r2SCAN predicts that hexagonal Li3P has a volume of 14.5 Å³/atom. In the lab, it shows a volume of 14.63 Å³/atom (167 K, diffraction). LAK predicts that LiAlSi (F-43m) has a volume of 17.3 Å³/atom. In the lab, it shows a volume of 17.38 Å³/atom (diffraction). LDA gives cubic PbF2 (15 GPa) a volume of 14.3 Å³/atom. As measured, PbF2 (Fm-3m) at ambient pressure has a volume of 18.02 Å³/atom (diffraction). LDA gives C15 NaPt2 (Fd-3m) a volume of 16.9 Å³/atom. Experiment gives it a volume of 17.45 Å³/atom (diffraction). PBEsol predicts that RhIn3 (Pm-3m) has a volume of 19.4 Å³/atom. PBEsol predicts that ordered Mg0.5Zn0.5Se (P3m1) has a volume of 24.3 Å³/atom. PET-OMAD-S (machine-learned potential) predicts that B1 TaC has a volume of 10.9 Å³/atom. Measurements on TaC (Fm-3m) find a volume of 11.04 Å³/atom (diffraction). r2SCAN predicts that rock-salt LiBr (Fm-3m) has a volume of 20.3 Å³/atom. In experiments on it, the volume is 20.81 Å³/atom (diffraction). SCAN predicts that 2H delafossite CuInO2 has a volume of 13.7 Å³/atom. Measurements on CuInO2 (R-3m) find a volume of 13.60 Å³/atom (diffraction). PBE gives KYS2 (R-3m) (6 GPa) a volume of 23.5 Å³/atom. When KYS2 (R-3m) at ambient pressure is measured, the volume is 25.54 Å³/atom (293 K, diffraction). LDA gives KZnP (P63/mmc) a volume of 22.5 Å³/atom. As measured, KZnP (P63/mmc) has a volume of 24.48 Å³/atom (diffraction). PBEsol predicts that vacancy-ordered double perovskite Rb2SnCl6 has a volume of 28.3 Å³/atom. When it is measured, the volume is 28.94 Å³/atom (diffraction). PET-OMat-S (machine-learned potential) gives WMoSi (F-43m) a volume of 17.8 Å³/atom. MACE-MPA-0 (machine-learned potential) gives sphalerite-type CdSe (-1.6% uniaxial strain parallel to [001]) a volume of 30.2 Å³/atom. Measurements on unstrained CdSe (P63mc) find a volume of 28.05 Å³/atom (diffraction). r2SCAN predicts that 1T-LiTiS2 has a volume of 15.9 Å³/atom. When it is measured, the volume is 16.03 Å³/atom (diffraction). PBEsol predicts that rutile-type PdF2 has a volume of 13.4 Å³/atom. Experimentally, it has a volume of 13.64 Å³/atom (diffraction). PBEsol predicts that L12 TiZn3 has a volume of 14.3 Å³/atom. As measured, it has a volume of 15.20 Å³/atom (diffraction). GFN1-xTB (tight binding) predicts that 2H-InAs has a volume of 28.1 Å³/atom. Measurements on InAs (F-43m) find a volume of 27.79 Å³/atom (diffraction). revPBE gives rock-salt NaF (Fm-3m) a volume of 13.7 Å³/atom. In experiments on it, the volume is 12.44 Å³/atom (303 K, diffraction). PET-OMAD-S (machine-learned potential) predicts that Zr3Si (Pm-3m) has a volume of 19.0 Å³/atom. PBEsol gives Mg3Lu2Sc (P-3m1) a volume of 24.1 Å³/atom. r2SCAN predicts that B2 PdCu (Pm-3m) (+1% uniaxial strain parallel to [110]) has a volume of 13.3 Å³/atom. As measured, unstrained PdCu (Pm-3m) has a volume of 13.34 Å³/atom (diffraction). PBEsol gives AlB2-type NbB2 (P6/mmm) (-1% uniaxial strain along [11-20]) a volume of 9.1 Å³/atom. PBEsol gives TiTaMoAl5 (P4/mmm) a volume of 15.6 Å³/atom.